First-principles data

Mg3Al2Si3O12 (Ia-3d) by r²SCAN+rVV10 => V/N 9.3 Å3/atom [measured: volume = 9.36 Å³/atom (30 K, diffraction)]
Sc-Au compound ScAu (No. 221) by PET-MAD (a learned potential that was trained on r²SCAN), at its own relaxed structure and not DFT's => V/N 19.6 Å3/atom [measured: volume = 19.14 Å³/atom (diffraction)]
ErPdSb (F-43m) by vdW-DF-cx => V/N 22.6 Å3/atom
portlandite hydrated lime by MS2 => V/N 10.8 Å3/atom [measured: volume = 10.96 Å³/atom (diffraction)]
NdAlGe (neodymium aluminum germanide) (No. 109) by r2SCAN => V/N 22.2 Å3/atom
rutile plumbic oxide by vdW-DF-cx => V/N 14.3 Å3/atom [measured: volume = 13.88 Å³/atom (diffraction)]
ZnTa2O6 (P42/mnm) by r²SCAN+rVV10 => V/N 11.4 Å3/atom [measured: ZnTa2O6 (Pbcn): volume = 11.32 Å³/atom (diffraction)]
AuI (aurous iodide) (No. 138) by PET-OMat (a learned potential that was trained on PBE), at its own relaxed structure and not DFT's => V/N 39.3 Å3/atom [measured: volume = 32.48 Å³/atom (diffraction)]
CaC2 (calcium dicarbide) (No. 139) by vdW-DF3-opt2 => V/N 15.5 Å3/atom [measured: CaC2 (P-1): volume = 16.32 Å³/atom (diffraction)]
alunite (KAl3(SO4)2(OH)6) by r²SCANh => V/N 9.3 Å3/atom [measured: volume = 9.32 Å³/atom (diffraction)]
Tl2O (dithallium oxide) (No. 166) by B3LYP (remark: it relaxed far from the starting structure) => V/N 46.5 Å3/atom [measured: volume = 22.51 Å³/atom (diffraction)]
AuBe5-type ZrNi5 by B3LYP => V/N 12.9 Å3/atom
calcite-type iron(III) borate by r2SCAN => V/N 8.9 Å3/atom [measured: volume = 8.95 Å³/atom (diffraction)]
Cs2ZnSn3Se8 (cesium zinc tin selenide) (No. 19) by revPBE+D3 => V/N 31.8 Å3/atom [measured: volume = 32.44 Å³/atom (293 K, diffraction)]
half-Heusler TiNiSb by OFR2 => V/N 17.0 Å3/atom [measured: volume = 16.92 Å³/atom (diffraction)]
crocoite (lead(II) chromate) by BLYP => V/N 16.9 Å3/atom [measured: volume = 14.62 Å³/atom (diffraction)]